Simulation summary

When NaCr4Mn3O12 [Im-3] is calculated with r2SCAN, the maximum spin magnetic moment on a single atom is 3.820 Bohr magnetons.
We ran PBE on Hf4ZrC5 [R-3m] ((0001) in-plane biaxial strain of -2.25%, no out-of-plane cell relaxation) and found that its DOS within ~0.2 eV of EF is 0.140 states/eV per atom.
When Nb2C [P-3m1] is calculated with PBE, the average volume per atom is 14.3 Å³/atom.
When W3MoS8 [Imm2] (uniaxial [100] strain of -1%) is calculated with PET-MAD-S 1.6+D3(BJ) (machine-learned potential), the strain energy per atom is 1.323 meV per atom and the uniaxial normal stress (compression negative) is -2.393 GPa.
When wurtzite InAs [P63mc] is calculated with r²SCAN+SOC, the average volume per atom is 28.5 Å³/atom. As measured, InAs (F-43m) has a volume of 27.79 Å³/atom (diffraction).
We ran optB88-vdW on Sn3Si7 [I-4m2] and found that its DOS within ~0.2 eV of EF is 0.109 states/eV per atom.
We ran PET-OMat-S+D3(BJ) (machine-learned potential) on AgBiO2 [P63/mmc] and found that its average volume per atom is 18.4 Å³/atom.
We ran PBE on V2SSe3 [P3m1] (at the lattice parameters of W2SSe3) and found that its net magnetic moment μ is 0.29 Bohr magnetons per atom.